crystal & space group & case & theory & remark & result & lab value \\
\hline
zinc-blende CdSe & F-43m & - & PBEsol & - & harmonic mean of the directional hole effective masses 0.130 m0; isotropic shear modulus μ (Hill approximation) 15.31 GPa; E$_{VRH}$ 41.86 GPa; C$_{11}$ 63.95 GPa; C$_{12}$ 46.71 GPa & CdSe (F-43m): Young's modulus 53 GPa (film, on GaSb (211)B substrate, nanoindentation); CdSe (P63mc): hole mass 0.6 m_e (density-of-states), shear modulus 15 GPa (polycrystal, 298 K) \\
calcium fluoride & Fm$\bar{3}$m, cubic & - & optB88-vdW & - & harmonic mean of the directional hole effective masses 2.003 m0 & - \\
GaAl$_{2}$PSb$_{2}$ & Cm, monoclinic & same cell size and shape as GaAl$_{2}$AsSb$_{2}$ & PBEsol & doubtful & harmonic mean of the directional hole effective masses 0.150 m0 & - \\
beryllium telluride & F$\bar{4}$3m, cubic & uniaxial strain ε = +2% along [111] & PW91 & - & harmonic mean of the directional hole effective masses 0.292 m0; ΔE vs. the undeformed cell 3.138 meV/atom; uniaxial tensile stress (negative in compression) 2.208 GPa & - \\
alpha-germanium telluride & R3m, rhombohedral & +2% biaxial strain in (0001), no Poisson relaxation & PW91 & - & harmonic mean of the directional hole effective masses 0.285 m0; ΔE vs. the undeformed cell 7.054 meV/atom; mean in-plane normal stress in the tension-positive convention 1.970 GPa & GeTe (R3m): hole mass 0.3 m_e (2e+20 carriers per cm³, density-of-states) \\
cassiterite (tin dioxide) & - & under biaxial strain of +1.5% in the (001) plane & PBE & - & harmonic mean of the directional hole effective masses 1.493 m0 & - \\
rocksalt calcium selenide & - & -3% biaxial strain in (001), no Poisson relaxation & AM05 & - & harmonic mean of the directional hole effective masses 0.365 m0 & - \\
CsO$_{3}$Cl & R3m, rhombohedral & same cell size and shape as RbO$_{3}$Cl & LDA & - & harmonic mean of the directional hole effective masses 1.744 m0 & - \\
LiZnP & F-43m & at 4 GPa & r2SCAN & - & harmonic mean of the directional hole effective masses 0.247 m0 & - \\
rocksalt lithium chloride & - & under biaxial strain of +2.4% in the (001) plane & r2SCAN & doubtful & harmonic mean of the directional hole effective masses 1.150 m0 & - \\
rutile magnesium fluoride & - & P = 6 GPa & PBEsol & - & harmonic mean of the directional hole effective masses 2.805 m0 & - \\
K$_{2}$HF & P4/mmm, tetragonal & - & PBE & - & harmonic mean of the directional hole effective masses 1.346 m0; isotropic shear modulus μ (Hill approximation) 13.62 GPa; E$_{VRH}$ 33.53 GPa; maximum phonon frequency at Γ (simulation cell) 645.9 cm-1; mixing energy relative to KF and KH in the Fm$\bar{3}$m structure 4.977 meV/atom; isotropic Poisson ratio (VRH) 0.231 & - \\
alpha-LiAlO2 & R-3m & +0.8% biaxial strain in the (11-20) plane & PBE & doubtful & harmonic mean of the directional hole effective masses 1.721 m0 & - \\
KSnP & P6$_{3}$mc, hexagonal & - & PBEsol & - & harmonic mean of the directional hole effective masses 0.384 m0; isotropic shear modulus μ (Hill approximation) 20.06 GPa; E$_{VRH}$ 49.61 GPa; C$_{11}$ 68.06 GPa; C$_{12}$ 20.40 GPa & - \\
O3-NaRhO$_{2}$ & R$\bar{3}$m, rhombohedral & under biaxial strain of -1.5% in the (0001) plane & MS2 & - & harmonic mean of the directional hole effective masses 3.080 m0 & - \\
wurtzite zinc sulphide & P6$_{3}$mc, hexagonal & P = 7.5 GPa & r2SCAN & - & harmonic mean of the directional hole effective masses 0.482 m0 & ZnS (P63mc) at ambient pressure: hole mass 1.4 m_e (along c, top) \\
MgZn$_{2}$O$_{3}$ & I$\bar{4}$m2, tetragonal & uniaxial strain ε = +1.5% along [001] & GLLB-SC & - & harmonic mean of the directional hole effective masses 0.810 m0 & - \\
zinc-blende BP & F-43m & - & WC & - & harmonic mean of the directional hole effective masses 0.282 m0 & - \\
Cd4TeS3 & Cm & - & PBE+D3 & - & harmonic mean of the directional hole effective masses 0.260 m0 & - \\
tetragonal PTO & - & - & r2SCAN & - & harmonic mean of the directional hole effective masses 0.513 m0 & - \\
wurtzite zinc oxide & P6$_{3}$mc, hexagonal & under biaxial strain of +2.25% in the (0001) plane & PW91 & - & harmonic mean of the directional hole effective masses 0.442 m0 & unstrained ZnO (wurtzite, P63mc): hole mass 0.59 m_e \\
BaCu$_{2}$Se$_{2}$ & I4/mmm, tetragonal & - & r²SCAN+SOC & - & harmonic mean of the directional hole effective masses 0.353 m0 & - \\
cubic aluminum arsenide & - & under biaxial strain of +0.8% in the (111) plane & PBEsol & - & harmonic mean of the directional hole effective masses 0.227 m0; ΔE vs. the undeformed cell 1.386 meV/atom; mean in-plane normal stress in the tension-positive convention 1.232 GPa & - \\
ZnTe & F-43m & - & PBEsol & - & harmonic mean of the directional hole effective masses 0.182 m0; isotropic shear modulus μ (Hill approximation) 24.17 GPa; E$_{VRH}$ 62.56 GPa; C$_{11}$ 71.49 GPa; C$_{12}$ 40.13 GPa & hole mass 0.6 m_e (300 K), shear modulus 23 GPa (polycrystal, 298 K), Young's modulus 61.3 GPa (bulk sample, nanoindentation), C11 72.2 GPa (cubic), C12 40.7 GPa (cubic) \\
zincblende gallium phosphide & - & under biaxial strain of +1.2% in the (001) plane & revPBE & - & harmonic mean of the directional hole effective masses 0.213 m0 & unstrained GaP (F-43m): hole mass 0.6 m_e (single value) \\
zincblende SiGe & - & P = 1 GPa & mBJ & - & harmonic mean of the directional hole effective masses 0.192 m0 & - \\
zincblende zinc selenide & F$\bar{4}$3m, cubic & - & rSCAN & - & harmonic mean of the directional hole effective masses 0.276 m0 & hole mass 0.6 m_e (zincblende, 300 K) \\
O3-NaCoO2 & R-3m & +1% biaxial strain in the (0001) plane & LDA & doubtful & harmonic mean of the directional hole effective masses 4.693 m0 & - \\
zinc-blende CdTe & F-43m & -1% uniaxial strain along [111] & PBE & - & harmonic mean of the directional hole effective masses 0.159 m0 & unstrained CdTe (F-43m): hole mass 0.72 m_e \\
LiBGeSe$_{4}$ & I$\bar{4}$, tetragonal & - & PBEsol & doubtful & harmonic mean of the directional hole effective masses 0.695 m0 & - \\
cubic double perovskite lead magnesium tungstate & - & - & vdW-DF2 & doubtful & harmonic mean of the directional hole effective masses 1.883 m0 & - \\
diamond (carbon) & - & under biaxial strain of -2% in the (001) plane & PBE & - & harmonic mean of the directional hole effective masses 0.334 m0; ΔE vs. the undeformed cell 17.02 meV/atom; mean in-plane normal stress in the tension-positive convention -24.70 GPa & C (diamond, Fd-3m): hole mass 1.1 m_e (single crystal, effective mass from Hall data, natural p-type, Hall measurements) \\